Nb1 Ti1 V4 (F4̄3m, #216) | DFT (PBEsol) | volume: 14.5 Å³ per atom
TaNb3BiN3 (Cm) | hybrid DFT (HSE06) | calculated band gap: 0.00 eV
Cd1 Cl3 (C2, #5) | hybrid DFT (HSE06) | highest zone-centre vibration of the computed cell: 285.1 cm⁻¹
ordered Sn₀.₂₅Si₀.₇₅ (Imm2, #44), -1.6% uniaxial strain along [001] | mBEEF | energy relative to the unstrained cell: 2.666 meV/atom | uniaxial stress, positive in tension: -2.305 GPa
ordered Ta₀.₅Nb₀.₅Bi (Pmm2, #25), -2% biaxial strain in the (010) plane | DFT (PBEsol) (remark: doubtful: it relaxed to a cell whose proportions differ from the given one's by over 8%; without LO-TO splitting) | top optical phonon: 219 cm⁻¹
K2MoCl4Br2 (I4/mmm) | PET-OMat-S (machine-learned potential) | lowest optical phonon at the zone centre (negative if imaginary): -40.63 cm⁻¹
Sr2AgCd (Amm2) | hybrid DFT (HSE06) | energy of formation: -0.27 eV per atom
Be5 Mg1 S2 Te4 (P3m1, #156) | hybrid DFT (HSE06) | volume: 21.1 Å³ per atom
Fr2CuAgTiTe4 (C222) | DFT (r2SCAN) | static permittivity: 9.3
iron monotelluride (FeTe) (P6₃/mmc, #194) | PBEsol+DMFT | calculated band gap: 0.00 eV
Ba2 Ga1 (I4/mcm, #140) | DFT (r2SCAN) | lowest optical phonon at the zone centre (negative if imaginary): -79.06 cm⁻¹
Cd1 Pb3 S3 Se1 (R3m, #160), on the lattice of CdHg3S3Se | sX-LDA (remark: doubtful: a control may not isolate what it is meant to, or may not be quite as described) | calculated smallest direct gap: 0.786 eV
O2 Rb1 Sc1 (P6₃/mmc, #194) | DFT (PBEsol) | volume: 14.3 Å³ per atom [experiment: volume 14.63 Å³/atom (diffraction)]
Rb2PbZnF6 (Fm-3m), at 5 GPa | PET-MAD-S 1.6+D3(BJ) (machine-learned potential) | volume: 16.0 Å³ per atom
Pt1 Sr2 Zn1 (R3m, #160) | PET-OMat-S (machine-learned potential) (remark: without LO-TO splitting) | top optical phonon: 184 cm⁻¹
rock-salt hafnium monocarbide (Fm3̄m, #225) | DFT (PBEsol) | density of states within about 0.4 eV of the Fermi level: 0.145 states/eV per atom | shear modulus (Hill average): 192.7 GPa | Young's modulus (Hill average): 462.1 GPa | elastic constant C11: 550.6 GPa | elastic constant C12: 108.2 GPa | elastic constant C44: 175.8 GPa [experiment: shear modulus 179 GPa (rock salt), Young's modulus 430 GPa, C11 500 GPa (B1 NaCl, 298 K), C12 114 GPa (B1 NaCl, 298 K), C44 180 GPa]
ordered ZnS₀.₅Te₀.₅ (C2, #5) | DFT (PBEsol) (remark: doubtful) | static permittivity: 10.9
Cu2 Rh1 Zn4 (I4/mmm, #139) | LAK (remark: doubtful: it includes the strain energy of another functional's geometry) | energy of formation: -0.20 eV per atom
Cu1 Sn4 (Ccce, #68), +2% uniaxial strain along [010] | hybrid DFT (HSE06) | density of states within about 0.2 eV of the Fermi level: 0.389 states/eV per atom | uniaxial stress, positive in tension: 1.925 GPa
TiTeH2 (R-3m) | rVV10 | energy of formation: -0.37 eV per atom
Cl6 Na1 Rb1 Te1 (P312, #149), -3.6% uniaxial strain along [1-100] | PET-OMat-S (machine-learned potential) | energy relative to the unstrained cell: 1.381 meV/atom | uniaxial stress, positive in tension: -0.349 GPa
Sc5Nb2O12 (C2/m), -1.5% biaxial strain in the (100) plane | PBEsol+DMFT | largest lasting moment of a d shell in the paramagnet: 0.083 μB | largest instantaneous moment of a d shell: 1.411 μB | mass enhancement of the quasiparticles: 1.120
ordered In₀.₆Al₀.₄P₀.₄As₀.₆ (R3m, #160) | MACE-MPA-0 (machine-learned potential) | energy of formation: -0.31 eV per atom
H6 Ir1 Pb1 Rb1 (P3m1, #156) | PET-OMat-S (machine-learned potential) | bulk modulus: 23 GPa